Calculated properties

## PdTaNbS6 (Cm, No. 8), two-dimensional crystal, 2 ML
PBE+D3(BJ) results
cleavage energy: 0.54 J m-2

## Mo2S2SeTe (P3m1, No. 156), neutral Mo_Se center, 24 atoms per supercell
rev-vdW-DF2 results
average outward displacement of the defect's nearest neighbors: -0.055 Å
maximum displacement of a host atom from its unrelaxed position: 0.060 Å

## Sb4SSe3Te2 (Cm), sheet, 2 layers
rev-vdW-DF2 results
remark: doubtful
hole eff. mass (directional harmonic avg.): 0.732 mₑ

## WC-type tantalum monocarbide(11-20) surface, d_slab = 9.2 Å
GGA-PBEsol results
calculated electronic band gap: 0.00 eV

## iron monoboride (FeB), slab cut parallel to the (010) plane, around 7 angstroms thick, outermost iron swapped out for manganese
GGA-PBE results
remark: doubtful
net spin moment: 0.79 μ_B/atom

## germanium diselenide (GeSe2), two-dimensional crystal
HSE results
E_vac − E_VBM: 5.62 eV

## ordered Al1.5Ga0.5O3 (R3, No. 146), Sn_Al center (site 2 of 3), 16.7% Sn doping
PBEsol0 results
remark: doubtful: the moment doesn't fit the electron count, so bands are partly filled on this k-mesh
calculated largest gap near EF: 2.895 eV
calculated occupied-unoccupied gap: 0.000 eV
M_tot per cell: 0.778 μB
maximum local spin moment: 0.307 μB
observed: Al1.5Ga0.5O3 (alloy, R-3c): band gap = 7.88 eV (film, XPS energy-loss onset)

## aluminum arsenide (AlAs), slab cut parallel to the (110) plane, film thickness ~8 Å
rVV10 results
conduction band minimum below the vacuum level: 4.32 eV

## MnFe5(100) surface (P2/m, No. 10), d_slab = 9.6 Å
r²SCAN results
net spin moment: 2.40 μ_B/atom

## Ba3GaN3 (P6_3/m, No. 176)
GGA-PBEsol results
calculated electronic band gap: 0.35 eV

## rhombohedral perovskite potassium niobium oxide, neutral V_Nb center, 35 atoms per supercell
GGA-PBE results
average outward displacement of the defect's nearest neighbors: 0.279 Å
maximum displacement of a host atom from its unrelaxed position: 0.527 Å

## Cd2Zn3Se4Te (Imm2, No. 44)
Stillinger-Weber (force field) results
B0: 61 GPa